DFT results

crystal & symmetry & case & method & remark & result & measured \\
\hline
CoTa2O6 (cobalt(II) tantalate) & #12 & (001) biaxial strain, ε = -2.4% & PBEsol & - & highest spin magnetic moment among all atomic sites 2.590 μ_B; E_strain 11.29 meV per atom; avg. in-plane stress (+ = tension) -5.937 GPa & - \\
CsCuF2 & R-3m & - & PBE & - & heat of formation -1.6 eV/atom & - \\
YSc6InN8 & #65 & (001) biaxial strain, ε = +4.5% & PBE & - & CBM effective mass 0.27 m₀ & - \\
BaMnSb2 & #139 & +2.4% equibiaxial strain in (100), other strain components zero & CHGNet 0.3.0 (machine-learned potential) & - & E_strain 4.832 meV per atom; avg. in-plane stress (+ = tension) 1.050 GPa & - \\
ZrOS (zirconium oxide sulfide) & #198 & - & LDA & - & calculated band gap 2.3 eV & - \\
ZrGa8 & #139 & - & LDA & - & calculated band gap 0.0 eV & - \\
Mg2SnTiO6 & #25 & - & LDA & - & average volume per atom 13 Å³/atom & - \\
In2Ga3AlSb6 & #25 & - & PBEsol & - & heat of formation -0.1 eV/atom & - \\
In4PAs2Sb & #25 & (001) biaxial strain, ε = +2.4% & PBEsol & - & average volume per atom 30 Å³/atom & - \\
defect chalcopyrite cadmium selenogallate & - & - & GLLB-SC & - & hole eff. mass (directional harmonic avg.) 0.392 m₀ & - \\
CuCr2S4 (copper thiochromite) & #12 & - & LDA & not the ground state & density of electronic states g(E) within roughly 0.2 eV on either side of the Fermi level 0.699 states/eV per atom; spin polarization ratio near the Fermi energy 15.88 %; highest spin magnetic moment among all atomic sites 0.916 μ_B & - \\
2H-tungsten(IV) selenide & - & +1.6% uniaxial strain parallel to [1-100] & vdW-DF-cx & - & E_strain 2.906 meV per atom; stress along the uniaxial loading direction (positive for tension) 2.906 GPa & - \\
wurtzite gallium(III) nitride & - & +1.5% equibiaxial strain in (0001), other strain components zero & r2SCAN+D3(BJ)-ATM & without LO-TO splitting & highest phonon wavenumber at q = 0 (without LO–TO splitting) 682 1/cm & unstrained GaN (P63mc): highest zone-centre phonon = 692 cm⁻¹ (300 K, inelastic x-ray scattering) \\
MnFeCr4O8 & #44 & - & PBE+U & - & highest spin magnetic moment among all atomic sites 4.570 μ_B & - \\
BaBe2FeO4 & #190 & - & r2SCAN & - & net magnetic moment μ 0.5 μ_B/atom & - \\
SnGe4Se5 & Cm & -3% biaxial strain in the (001) plane & LDA & - & E_strain 13.36 meV per atom; avg. in-plane stress (+ = tension) -3.096 GPa & - \\
SrCaHfMnO6 & Pmmm & - & PBEsol & - & net magnetic moment μ 0.3 μ_B/atom & - \\
GeSe (germanium monoselenide) & - & nanosheet & PBE & - & ionisation energy 4.9 eV & - \\
CdZnSSe & #156 & +1.5% equibiaxial strain in (0001), other strain components zero & PBEsol+D3(BJ) & - & CBM effective mass 0.09 m₀ & - \\
Pt4Ni4Ge3Si5 & Pm & - & PET-OMat-S (machine-learned potential) & - & G_VRH 60.01 GPa; Young's modulus (Voigt–Reuss–Hill average) 159.2 GPa & - \\
CoAgCuAl & I-4m2 & - & PBEsol & - & density of electronic states g(E) within roughly 0.4 eV on either side of the Fermi level 0.885 states/eV per atom; highest spin magnetic moment among all atomic sites 0.938 μ_B & - \\
TiW4Ru5 & #123 & - & revTPSS & - & density of electronic states g(E) within roughly 0.2 eV on either side of the Fermi level 0.839 states/eV per atom & - \\
AuIn2 & Fm-3m & - & PBEsol & - & density of electronic states g(E) within roughly 0.2 eV on either side of the Fermi level 0.349 states/eV per atom; Fermi velocity averaged over the Fermi surface 11.30 10⁵ m/s; G_VRH 22.23 GPa; Young's modulus (Voigt–Reuss–Hill average) 60.34 GPa; c11 95.24 GPa; c12 58.09 GPa & - \\
delta-HAlO2 & #58 & - & r2SCAN+D3(BJ) & doubtful: it includes the strain energy of another functional's geometry & heat of formation -2.5 eV/atom & HAlO2 (boehmite, Cmcm): formation enthalpy = -996.4 kJ/mol, or -2.582 eV/atom (298.15 K) \\